First-principles data

r2SCAN run on L12 TaCo3 (space group Pm-3m), (111) surface, 4.1 Å film finished: work function = 4.77 eV
r2SCAN+D3(BJ) run on ordered W0.5Mo0.5Se2 (space group C2/m, No. 12), nanosheet, thickness 1 layer finished: electron affinity = 3.74 eV
r2SCAN+SOC run on ordered Zr0.5Ti0.5Se2 (space group P2/m, No. 10), nanosheet, 2-layer stack (remark: doubtful) finished: density of states within about 0.2 eV of the Fermi level = 0.103 states/eV per atom
HSE06@PBE run on alpha-quartz silicon dioxide (0001), 7.3-Å-thick slab finished: theoretical smallest direct gap = 5.556 eV [measured: bulk SiO2 (P42/mnm): optical gap = 8.75 eV (single crystal, 290 K, optical absorption threshold)]
HSE06@PBE run on YNaOS (11-20) (space group P3m1, No. 156), 8.5-Å-thick slab finished: electron affinity = 1.78 eV
PET-OMAD-S (machine-learned potential) run on wurtzite ZnS (space group P63mc) finished: energy of formation = -0.83 eV per atom [measured: ZnS (sphalerite, F-43m): formation enthalpy = -202.9 kJ/mol, or -1.051 eV/atom (298 K)]
PET-MAD-S 1.6 (machine-learned potential) run on W2MoSi6 (space group C2/m) finished: shear modulus (Hill average) = 173.0 GPa, Young's modulus (Hill average) = 402.8 GPa, Poisson's ratio (Hill average) = 0.164, longitudinal speed of sound in a polycrystal = 7.008 km/s, transverse speed of sound in a polycrystal = 4.443 km/s, elastic Debye temperature = 614.0 K
PBEsol run on Mo4S6TeSe, sheet finished: energy of formation = -0.84 eV per atom
HSE06@PBE run on SnSSe (110) (space group Imma, No. 74), 8.0-Å-thick slab finished: electron affinity = 4.88 eV
PBE run on ordered Sn0.5Ge0.5Se0.5Te0.5 (space group R3m, No. 160) (remark: without LO-TO splitting) finished: top optical phonon = 166 cm⁻¹
PBE+D3(BJ) run on In2SeS (space group Cm), sheet, 2 layers finished: cleavage energy = 0.31 J/m²
optB86b-vdW run on ordered LuAl0.5Ga0.5B4 (space group Amm2, No. 38) (remark: doubtful) finished: density of states within about 0.4 eV of the Fermi level = 0.122 states/eV per atom
r2SCAN run on TaRe (space group Cmmm, No. 65), substitutional Nb impurity at the Ta site (Nb(Ta)), 1 of 16 replaced finished: density of states within about 0.4 eV of the Fermi level = 0.480 states/eV per atom
PBEsol run on SrPtIn2 (001) (space group Cmcm, No. 63), 11.8-Å-thick slab (remark: doubtful) finished: density of states within about 0.2 eV of the Fermi level = 0.537 states/eV per atom
PBE+D3(BJ) run on TiSnSe4 (space group C2/m, No. 12) finished: mean spacing of the layers = 5.810 Å
PBE run on Al (aluminum) (space group I4/mmm, No. 139) finished: density of states within about 0.4 eV of the Fermi level = 0.394 states/eV per atom
PBE+D3(BJ) run on SeS11 (space group C2, No. 5) (remark: doubtful) finished: mean electron mass = 1.33 electron masses
r2SCAN run on ordered Zr1.5Ti0.5N (space group Amm2, No. 38) finished: energy of formation = -1.37 eV per atom
PBE+D3(BJ) run on Hf2ZrTiN4Br4 (space group Fmm2) finished: static permittivity = 23.9
optB88-vdW run on LaCo3NiZn (space group P-6m2, No. 187) (remark: doubtful: it includes the strain energy of another functional's geometry) finished: energy of mixing from LaNi4Zn and LaCo4Zn in the P-6m2 structure = 13.62 meV/atom
r2SCAN+rVV10 run on ZrO2 (zirconium oxide) (space group Pbcn, No. 60), neutral native Zr interstitial (Zr(i)), 24-atom supercell, Zr-rich conditions (remark: doubtful: it includes the strain energy of another functional's geometry) finished: defect formation energy = 3.39 eV
PBE run on Zr2PtCu, slab cut parallel to the (110) plane, roughly 9 Å in thickness, outermost Cu sites occupied by Li finished: density of states within about 0.2 eV of the Fermi level = 1.252 states/eV per atom
PBE0@PBE run on InI (indium(I) iodide) (space group Cmcm, No. 63), (010)-oriented surface, 18.7-Å-thick slab finished: theoretical smallest direct gap = 2.373 eV
PET-OMat-S (machine-learned potential) run on LiS (space group P-62m) finished: energy of formation = -0.92 eV per atom
PBEsol run on layered LiCoO2 (space group R-3m), neutral O vacancy, 28-atom cell finished: mean outward shift of the defect site's first shell of neighbours = 0.017 Å, largest shift of a host atom = 0.096 Å
rev-vdW-DF2 run on ordered Cd0.5Zn0.5AsS3 (space group C2, No. 5) finished: volume = 22.2 Å³ per atom
PBE+D3(BJ) run on WTaS4 (space group P-3m1, No. 164) finished: lattice constant a = 3.228 Å, lattice constant c = 24.10 Å
LDA run on Ge2Sb2Te5 (GST-225) (space group Cm, No. 8), (010)-oriented surface, 6.1-Å-thick slab finished: theoretical smallest direct gap = 0.730 eV [measured: bulk Ge2Sb2Te5 (alloy, P-3m1): optical gap = 0.57 eV (optical measurement)]
PBE+U run on ordered Hf0.5Zr0.5SiO4 (space group I-4m2, No. 119), substitutional Fe impurity at the Si site (Fe(Si)) (site 2 of 2), 25% Fe doping (remark: doubtful) finished: theoretical widest gap near the Fermi level = 2.317 eV
PBEsol run on Si3Ge5 (space group Pmm2), neutral Ge vacancy (site 3 of 4), under +0.75% of biaxial strain in the (100) plane ({110} on the underlying cubic axes), 32-atom cell, Ge-rich (remark: doubtful) finished: defect formation energy = 3.11 eV
PBE+D3(BJ) run on ordered ZrS0.5SeTe0.5 (space group Pm, No. 6), nanosheet, 2-layer stack finished: cleavage energy = 0.45 J/m²
PBEsol run on InGaNSb (space group P3m1, No. 156), substitutional Sn impurity at the Ga site (Sn(Ga)), 11.1% Sn doping finished: density of states within about 0.4 eV of the Fermi level = 0.241 states/eV per atom